Calculated properties

| Compound | Space group | Case | Method | Remark | Result | experimental value |
|---|---|---|---|---|---|---|
| SnS2 | No. 227 | - | r2SCAN+D3(BJ) | - | frequency of the lowest Γ-point optical mode (negative values denote imaginary frequencies) 63.13 cm⁻¹; average high-frequency dielectric constant 6.446; orientationally averaged refractive index in the long-wavelength limit 2.539; birefringence Δn (ne − no) 0.000 | SnS2 (CdI2 type, P-3m1): size of the birefringence = 0.69 (single crystal, at 690 nm); SnS2 (P-3m1): electronic permittivity = 5.7 (along c), refractive index = 2.85 (at 589 nm, middle principal value) |
| GeSi2 | No. 164 | at 1.5 GPa | Tersoff (force field) | - | mean atomic volume 21 Å³ per atom | - |
| Ta2HfAl9 | Fmmm | - | MACE-MPA-0 (machine-learned potential) | - | frequency of the lowest Γ-point optical mode (negative values denote imaginary frequencies) 83.63 cm⁻¹ | - |
| SnZnCo2 | No. 225 | +2.4% biaxial strain in the (110) plane | r2SCAN meta-GGA | - | average DOS within approximately ±0.2 eV of the Fermi level 0.553 states/eV per atom; mean Fermi speed 5.326 10⁵ m/s; spin polarisation in the vicinity of the Fermi level -12.99 %; largest atomic spin magnetic moment 0.815 Bohr magnetons; strain energy per atom 12.83 meV per atom; direction-averaged in-plane stress σip (positive for tension) 6.008 GPa | - |
| HgMgTe2 | No. 122 | - | DFT-LDA | doubtful: it includes the strain energy of another functional's geometry | formation energy from the elements -0.5 eV atom⁻¹ | - |
| Ca2ZnGa | Fm-3m | on the lattice of Ca2AuGa | HSE06 hybrid DFT | - | calculated band gap 0.0 eV | - |
| Ba3B2Ti3O12 | No. 189 | - | HISS | - | calculated band gap 4.5 eV | - |
| WRh5Al4 | P4/mmm | - | HSE06 hybrid DFT | doubtful: it includes the strain energy of another functional's geometry | formation energy from the elements -1.1 eV atom⁻¹ | - |
| ZnN6 | P21/c | - | HSE06+D3(BJ) | - | calculated band gap 5.0 eV | - |
| In3ZnY2 | No. 8 | - | HSE06 hybrid DFT | - | average DOS within approximately ±0.2 eV of the Fermi level 0.407 states/eV per atom | - |
| fluorite-type CoSi2 | - | - | rVV10 | - | average DOS within approximately ±0.2 eV of the Fermi level 0.363 states/eV per atom; mean Fermi speed 7.220 10⁵ m/s | - |
| SnPbGe3Si3 | Pm | - | DFT-LDA | - | average DOS within approximately ±0.4 eV of the Fermi level 0.092 states/eV per atom; mixing energy relative to Sn2Ge3Si3 and Pb2Ge3Si3 in the Pm structure -0.895 meV per atom | - |
| Sc3Al | I4/mmm | - | DFT (PBEsol) | - | mean atomic volume 21 Å³ per atom | - |
| W2Sr3O9 | No. 166 | - | DFT (PBEsol) | - | average electron effective mass 0.72 m_e | - |
| SnPd4 | No. 65 | - | DFT (PBEsol) | - | average DOS within approximately ±0.2 eV of the Fermi level 0.517 states/eV per atom; Hill-averaged shear modulus GH 43.14 GPa; Young's modulus (Voigt–Reuss–Hill average) 118.6 GPa; Poisson's ratio (Hill) 0.374; polycrystalline P-wave velocity 4.494 km s⁻¹; isotropic aggregate VS 2.015 km s⁻¹ | - |
| CoTiSi | No. 129 | at 5 GPa | HSE06 hybrid DFT | - | calculated band gap 0.0 eV | - |